Calculations on Er2Ir3Ga (R-3m) with HSE06 yield a theoretical VBM–CBM gap of 0.00 eV. With HISS, we obtain for Er2SbSe (R-3m) a theoretical VBM–CBM gap of 0.00 eV. With LAK, we obtain for Cu3Ni3Sn2 (P-6m2) (1 + 1 superlattice) a theoretical VBM–CBM gap of 0.00 eV. Calculations on Nb2Cd3Ir3 (R-3m) (1 + 1 superlattice) with PBEsol+DMFT yield a theoretical VBM–CBM gap of 0.00 eV. Calculations on Sc3Ru2Co (P4/mmm) with r2SCAN-L yield a theoretical VBM–CBM gap of 0.00 eV. With HSE06, we obtain for PtSiGe (P4/nmm) (1 + 1 superlattice) a theoretical VBM–CBM gap of 0.00 eV. With HSE06, we obtain for BaCa2Mg (P4mm) a theoretical VBM–CBM gap of 0.00 eV. Calculations on ordered Mo0.5W0.5Si0.5Ge1.5 (Cm) (2 + 2 superlattice) with r2SCAN yield a theoretical VBM–CBM gap of 0.00 eV. Calculations on TaMoRu2Si2 (Pmm2) (1 + 1 superlattice) with mBEEF yield a theoretical VBM–CBM gap of 0.00 eV. Calculations on A-type Lu2O3 (P-3m1) with AK13 yield a theoretical VBM–CBM gap of 5.52 eV. Experimentally, Lu2O3 (cubic, Ia-3) has a band gap of 5.8 eV. Calculations on SnSeS (P3m1) (4 + 4 superlattice) with HSE06+D3 yield a theoretical VBM–CBM gap of 1.32 eV. In the lab, SnSeS (alloy, P-3m1) shows a band gap of 1.59 eV (nanostructure, diffuse reflectance). Calculations on ordered CeCoSi0.5Ge0.5H (P4mm) (1 + 1 superlattice) with r2SCAN yield a theoretical VBM–CBM gap of 0.00 eV. With MS1, we obtain for VRh (Cmmm) a theoretical VBM–CBM gap of 0.00 eV. Calculations on TaMoRhCu5 (Cm) (2 + 2 superlattice) with HSE03 yield a theoretical VBM–CBM gap of 0.00 eV. With AM05, we obtain for V3Mo3RhGa (R-3) (2 + 2 superlattice) a theoretical VBM–CBM gap of 0.00 eV. With HSE06, we obtain for ordered KTa0.5Nb0.5O3 (R3m) (2 + 2 superlattice) a theoretical VBM–CBM gap of 3.71 eV. As measured, KTa0.5Nb0.5O3 (alloy) has a band gap of 3.6 eV. With HSE06, we obtain for NiPdAl (P4/nbm) (2 + 2 superlattice) a theoretical VBM–CBM gap of 0.00 eV. With evGW0@r2SCAN, we obtain for CaCdO2 (P4/mmm) (3 + 3 superlattice) a theoretical VBM–CBM gap of 2.06 eV. Experimentally, Cd0.5Ca0.5O (alloy, Fm-3m) has an optical gap of 2.83 eV. Calculations on Mg2C (Fm-3m) with TM yield a theoretical VBM–CBM gap of 0.66 eV. Calculations on MnPtSe2S2 (Cm) (1 + 1 superlattice) with LDA (remark: doubtful: it relaxed to a cell whose proportions differ from the given one's by over 8%) yield a theoretical VBM–CBM gap of 0.00 eV. Calculations on Ni2In3 (P-3m1) with LAK yield a theoretical VBM–CBM gap of 0.00 eV. With r2SCAN, we obtain for HfGe (Pnma) a theoretical VBM–CBM gap of 0.00 eV. When HfGe (Pnma) is measured, the band gap is 0 eV (metallic, no gap). With PBEsol, we obtain for a 2D sheet of PbZnSe2 a theoretical VBM–CBM gap of 0.67 eV. Calculations on ZrO2 (P42/nmc) with RS-DDH+SOC yield a theoretical VBM–CBM gap of 6.04 eV. In experiments on it, the band gap is 5.8 eV (tetragonal).